C8H26Al2N4 [P-1] by HISS → calculated energy band gap 5.62 eV
NpPt [Cmcm], +3% (001) biaxial strain, out-of-plane dimension fixed by DFT-LDA → density of electronic states g(E) within roughly 0.2 eV on either side of the Fermi level 4.343 states/eV per atom, Fermi-surface average of v_F 0.901 10⁵ m/s, DOS spin polarization near E_F 85.48 %, maximum local spin moment 3.458 μB
Pb2HgSTe2 [I4/mmm] by HSE → calculated minimum vertical band gap 1.367 eV
Pb2GeO4 [P21/c] by GGA-PBEsol → V/N 15.8 Å^3/atom
SnSbAs2 [R3m] by r²SCAN+rVV10 → V/N 25.5 Å^3/atom
TiMnCo4 [F-43m] by GGA-PBEsol → lowest Γ-point phonon frequency excluding acoustic modes (imaginary reported as negative) 134.3 1/cm
NaCu2VS4 [P-42m], +2.4% uniaxial strain along [110] by GGA-PBEsol → total energy per atom referenced to zero strain 1.931 meV atom⁻¹, stress along the uniaxial loading direction (positive for tension) 1.140 GPa
Mg2MnN3 [P-1], -3% [001] uniaxial strain, lateral dimensions fixed by SOGGA11 → maximum local spin moment 0.817 μB
AuAg4 [I4/m] by SevenNet-l3i5 (machine-learned potential) → V/N 18.1 Å^3/atom
V3GaC [Cmcm] by TM (remark: doubtful: the cell isn't fully relaxed) → V/N 12.0 Å^3/atom
LaSn2BiO6 [R-3], +0.5% [11-20] uniaxial strain by optB88-vdW → directional harmonic mean hole mass ⟨1/m_h*⟩⁻¹ 1.417 m_e
Pd2Cu13 [P-1], -1.5% biaxial strain in the (001) plane by MEAM (force field) → V/N 11.8 Å^3/atom
NbZrAl4 [F-43m] by PET-OMAD-S (machine-learned potential) → G_Hill 84.61 GPa, polycrystalline Young's modulus (Hill) 204.6 GPa, elastic stiffness coefficient c11 232.8 GPa, elastic stiffness coefficient c12 59.44 GPa, elastic stiffness coefficient c44 83.26 GPa, Poisson's ratio (Hill) 0.209
PtGeS [Pca21] by HSE12 → calculated energy band gap 1.57 eV
BaAg2HfSe4 [I222] by HSE → calculated energy band gap 1.65 eV
Ta4ReSe10 [Cm] by GGA-PBEsol (remark: doubtful: it includes the strain energy of another functional's geometry) → formation energy per atom -0.75 eV/atom
PdAuCu3 [C2/c] by r²SCAN+SOC → density of electronic states g(E) within roughly 0.2 eV on either side of the Fermi level 0.295 states/eV per atom
KMnC3N3 [Fm-3m] by GGA-PBEsol → V/N 15.3 Å^3/atom [experiment: KMnC3N3 (P21/c): volume = 16.45 Å³/atom (293 K, diffraction)]
BeTe [P42/mnm] by rMS-RPBEl (remark: doubtful: it includes the strain energy of another functional's geometry) → formation energy per atom -0.36 eV/atom
Hf3Si4C7 [R3m], on the lattice of Ti3Si4C7 by HSE → calculated energy band gap 1.43 eV
TiMnFePt [F-43m] by GGA-PBEsol → formation energy per atom -0.38 eV/atom
Ru3GaC [Pm-3m] by GGA-PBEsol → Poisson's ratio (Hill) 0.289, polycrystalline longitudinal sound velocity 6.705 km s⁻¹, isotropic aggregate V_S 3.650 km s⁻¹, Debye temperature derived from elastic moduli 521.1 K
In2GaAl2As5 [I-4m2] by r²SCAN → isotropic aggregate V_S 2.797 km s⁻¹, Debye temperature derived from elastic moduli 316.8 K
WRe2S2Se2Te2 [P3m1] by mBEEF (remark: doubtful: it includes the strain energy of another functional's geometry) → formation energy per atom -0.13 eV/atom